First-principles data

zinc-blende SiGe in F-43m, external pressure of 1 GPa by optB86b-vdW -> average volume per atom 21 Å3/atom
Ti2VC3 in I4/mmm by PET-OMAD-S (machine-learned potential) -> elastic tensor component C44 130.7 GPa, Poisson's ratio (Hill) 0.237, longitudinal sound speed in the polycrystalline material 9.357 km s⁻¹, vt (polycrystal) 5.494 km s⁻¹, Debye characteristic temperature from elastic data 856.5 K
zinc-blende GaAs in F-43m, at 6 GPa by PBEsol -> elastic tensor component C44 59.49 GPa, Poisson's ratio (Hill) 0.296, longitudinal sound speed in the polycrystalline material 5.236 km s⁻¹, vt (polycrystal) 2.818 km s⁻¹, Debye characteristic temperature from elastic data 339.1 K; vs lab value: GaAs (F-43m) at ambient pressure: Poisson's ratio 0.24, longitudinal speed of sound 5.2 km/s (293 K), transverse speed of sound 3.35 km/s (300 K), Debye temperature 344 K (0 K); GaAs (zincblende, F-43m) at ambient pressure: C44 59.52 GPa (single crystal, 298 K, adiabatic)
germanium, external pressure of 2 GPa by LDA -> average volume per atom 22 Å3/atom; vs lab value: Ge (Fd-3m) at ambient pressure: volume 22.63 Å³/atom (diffraction)
ZnOsO4 in P2/c by MACE-MPA-0 (machine-learned potential) -> softest optical mode frequency at q = 0 (negative if unstable) 94.57 cm^-1
B2 MgAg in Pm-3m by r2SCAN -> average volume per atom 18 Å3/atom; vs lab value: volume 17.64 Å³/atom (diffraction)
cristobalite-type BAsO4 in I-4 by r2SCAN+D3(BJ) (remark: doubtful: it includes the strain energy of another functional's geometry) -> formation enthalpy -1.8 eV per atom
Ga4P3As in R3m by PBEsol -> density 4.479 g/cm^3, average nearest-neighbor distance ⟨dNN⟩ 2.363 Å, a-axis lattice constant 3.883 Å, c 38.05 Å, average distance from the Ga site to its 4 nearest neighbors 2.378 Å
LaIn3 in Pm-3m by PBEsol -> ħω_p (directional average) 5.797 eV, (ρλ)_avg over directions 11.86 10⁻¹⁶ Ω m²
WTaCSi in P3m1 by PET-MAD-S 1.6 (machine-learned potential) -> softest optical mode frequency at q = 0 (negative if unstable) 134.7 cm^-1
L12 ScPd3 by r2SCAN -> average volume per atom 16 Å3/atom; vs lab value: volume 15.63 Å³/atom (diffraction)
NbW3 in Pm-3m by PBEsol (remark: without LO-TO splitting) -> highest optical phonon frequency at Γ 228 cm^-1